First-principles data

rhombohedral Hf3S2SeTe3 (R3)
functional: rVV10
bulk modulus: 32 GPa

rhombohedral ThCdNAs (R-3m)
functional: PBEsol+SOC
calculated direct gap Eg,dir: 0.478 eV

tetragonal ZnSnBi2 (I-42d)
functional: DFT-PBEsol
remark: without LO-TO splitting
highest-frequency Γ mode without LO–TO splitting: 171 cm-1

fergusonite LaNbO4
functional: PET-OMAD-S (machine-learned potential)
volume per atom: 14.0 A^3/atom
lab value: volume 13.95 Å³/atom (diffraction)

Ti2NAs (R3m)
functional: DFT-PBEsol
C13: 135.1 GPa
C33: 357.2 GPa
C44: 158.4 GPa
polarization-averaged intraband plasma energy: 2.532 eV
bare in-plane plasma frequency ωp,ab: 2.584 eV
c-axis unscreened plasma energy: 2.425 eV

trigonal Fr2KBr3 (P-3m1)
functional: DFT-PBEsol
one-third of the trace of the high-frequency dielectric tensor: 2.752
direction-averaged n(0): 1.659
optical birefringence (extraordinary minus ordinary): 0.011

delta′-Ti2N (I41/amd), -3% biaxial strain in the (100) plane
functional: DFT-HSE06
lowest zone-center optical phonon frequency (negative if imaginary): 232.8 cm-1

rock-salt SnSe (Fm-3m)
functional: DFT-PBEsol
volume per atom: 26.2 A^3/atom
lab value: volume 27.27 Å³/atom (diffraction)

trigonal HfZrSe3Te (P3m1), uniaxially strained by -2.25% along [1-100]
functional: HSE06+D3(BJ)
calculated VBM–CBM gap: 0.00 eV

tetragonal AuPd2In (P4/mmm)
functional: DFT (LDA)
density of electronic states g(E) within roughly 0.2 eV on either side of the Fermi level: 0.171 states/eV per atom
average vF: 6.641 10⁵ m/s

trigonal LaTiPt2Ge2 (P-3m1)
functional: MS-B86bl
density of electronic states g(E) within roughly 0.2 eV on either side of the Fermi level: 0.609 states/eV per atom

tetragonal ordered PtS0.5Se0.5 (P-4m2), -3% axial strain along [110] at fixed cross-section
functional: DFT-HSE06
average nearest-neighbour interatomic distance: 2.335 Å
minimum first-shell coordination distance d_min of S: 2.315 Å
distance from sulfur to the furthest atom in its first coordination sphere: 2.315 Å

Sr2Cd2SiGe (P4mm)
functional: DFT-HSE06
volume per atom: 26.2 A^3/atom

orthorhombic MoNbS2Se2 (Amm2)
functional: r²SCAN+D3(BJ)
volume per atom: 19.9 A^3/atom

rhombohedral MoS2, at 2 GPa
functional: r²SCAN+D3(BJ)
lowest zone-center optical phonon frequency (negative if imaginary): 294.3 cm-1

orthorhombic GaAlAsSb (Pmm2), at 4.5 GPa
functional: GLLB-SC
calculated VBM–CBM gap: 0.60 eV